When HfZrVTe6 (R3) is calculated with rev-vdW-DF2, the mean atomic volume is 28.3 Å3/atom.
When ScNb3C2P2 (P3m1) (+0.5% uniaxial strain along [1-100]) is calculated with HSE06, the density of states within about 0.2 eV of the Fermi energy is 0.192 states/eV per atom, the E_strained − E_unstrained is 0.275 meV/atom and the σ_uniaxial (tensile > 0) is 1.373 GPa.
We ran HSE06 on BeHgZn₂S₃Se (Cm) and found that its computed minimum direct band gap is 2.150 eV and its harmonic mean of the directional hole effective masses is 0.477 m_e.
When TiV₃Mn₄ (Fmmm) is calculated with r2SCAN (remark: doubtful: it includes the strain energy of another functional's geometry), the relative energy E_rel (reference: Pmmm ordering) is 2.184 meV/atom.
When CH₄N₂Se (Pmc2₁) is calculated with HSE06+D3, the computed minimum direct band gap is 4.026 eV and the harmonic mean of the directional hole effective masses is 1.115 m_e.
When MgScPt₂Ga₂ (P3̄m1) is calculated with r2SCAN, the cell length a is 4.366 angstrom, the c is 6.059 angstrom, the D_calc is 9.944 g/cm3 and the ⟨dNN⟩ is 2.656 angstrom.
We ran PET-OMat-S (machine-learned potential) on Au₅NiSb (P4/mmm) (remark: without LO-TO splitting) and found that its top zone-centre optical mode is 144 cm^-1.
We ran HSE06 on Sr₄Hf₃RuO₁₂ (P4/mmm) (at the lattice parameters of Ba₄Hf₃RuO₁₂) and found that its magnetic moment per atom is 0.11 Bohr magnetons per atom.
When alpha-N (Pa3̄) (+2.25% shear deformation between [001] and [110]) is calculated with DD-r²SCANH, the computed minimum direct band gap is 14.55 eV. Experimentally, N2 (Pa-3) has an optical gap of 8.5 eV (film, 6 K, VUV absorption).
We ran r2SCAN on Cu₃AuS₂ (R32) (+4.5% axial strain along [0001] at fixed cross-section) and found that its ⟨dNN⟩ is 2.191 angstrom, its smallest first-neighbour distance of sulfur is 2.165 angstrom and its longest S–X distance (X = first-shell neighbor) is 2.320 angstrom.
When RbYS₂ (R3̄m) is calculated with r2SCAN, the mean atomic volume is 27.4 Å3/atom. Experimentally, it has a volume of 26.95 Å³/atom (302 K, diffraction).
When CClSb (I4mm) is calculated with rVV10, the lowest Γ-point phonon frequency excluding acoustic modes (imaginary reported as negative) is 58.68 cm^-1.
When HfRu₃Si₄ (Pm) is calculated with PET-OMat-S (machine-learned potential), the B0 is 173 GPa.
We ran PBEsol on FeCoNi2 (I4/mmm) (+2.4% biaxial strain in the (001) plane, other dimensions held) and found that its magnetic moment per atom is 1.45 Bohr magnetons per atom.
We ran HSE06+D3 on FeNb2S6 (Cm) (-1.6% uniaxial strain along [010]) (remark: doubtful: two programs disagree under rVV10) and found that its harmonic mean of the directional hole effective masses is 1.964 m_e.
We ran rev-vdW-DF2 on BaSrSbBr (R3m) and found that its heat of formation is -1.63 eV atom⁻¹.
We ran PBEsol on CrRhPtPd (P4mm) ((100) plane strained biaxially by -1.5%) and found that its mean atomic volume is 13.4 Å3/atom.
When W₇Si (Fmmm) is calculated with SOGGA11, the density of states within about 0.2 eV of the Fermi energy is 0.480 states/eV per atom.
When Ga₂S₂Te (I4₁md) is calculated with PBEsol, the mean atomic volume is 25.1 Å3/atom.
When Ba₂Hf₁₃O₂₂ (Cmce) is calculated with AM05 (remark: doubtful: it includes the strain energy of another functional's geometry), the heat of formation is -3.07 eV atom⁻¹.
When ordered IrGa₀.₂Al₀.₈ (P4/mmm) is calculated with HSE06, the mean atomic volume is 13.4 Å3/atom.
When Pb3CdSnTe5 (R3m) (+1.6% biaxial strain in the (0001) plane) is calculated with PET-OMAD-S (machine-learned potential), the E_strained − E_unstrained is 2.396 meV/atom and the average in-plane stress (tensile positive) is 0.760 GPa.
We ran LDA on K₂PbCl₄ (C2/m) ((001) plane strained biaxially by +1.6%) and found that its computed minimum direct band gap is 3.125 eV.
We ran PBEsol on In4P2BiSb (Pm) and found that its mean atomic volume is 30.5 Å3/atom.
We ran r2SCAN on EuPtAl₂ (R3̄m) and found that its heat of formation is -0.88 eV atom⁻¹.
When Cu2HfTe3 (Imm2) is calculated with PBEsol, the computed minimum direct band gap is 0.624 eV.
We ran r2SCAN on Nb₂Ni₃Si₄ (P3̄m1) and found that its heat of formation is -0.29 eV atom⁻¹.
When Ti4Mn3Pd (P4/mmm) (-0.8% uniaxial strain along [110]) is calculated with PBEsol, the density of states within about 0.2 eV of the Fermi energy is 0.701 states/eV per atom, the spin polarization near the Fermi level is -21.08 %, the maximum local spin moment is 0.265 Bohr magnetons, the E_strained − E_unstrained is 0.947 meV/atom and the σ_uniaxial (tensile > 0) is -2.320 GPa.
When TiPtNi₂Si₄ (Pm) is calculated with r2SCAN, the heat of formation is -0.47 eV atom⁻¹.
We ran r2SCAN on Ti₂MnPt₂CoAl₂ (C222) (ordered variant in C222) (remark: doubtful) and found that its mean atomic volume is 13.8 Å3/atom.
When Mn3Co2Pt3Ni4 (P2/m) is calculated with PET-OMat-S (machine-learned potential), the mean atomic volume is 12.7 Å3/atom.
We ran LDA on ordered Sn₀.₂₅Ge₀.₅Si₀.₂₅Te₂ (P4̄) and found that its onset of the high-absorption region (α ≥ 10/μm) is 0.990 eV, its reflectivity at 589 nm is 39.99 %, its refractive index at 589 nm is 3.609, its optical constant k at λ = 589 nm is 1.677, its refractive index at 193 nm is 1.387 and its optical constant k at λ = 193 nm is 1.999.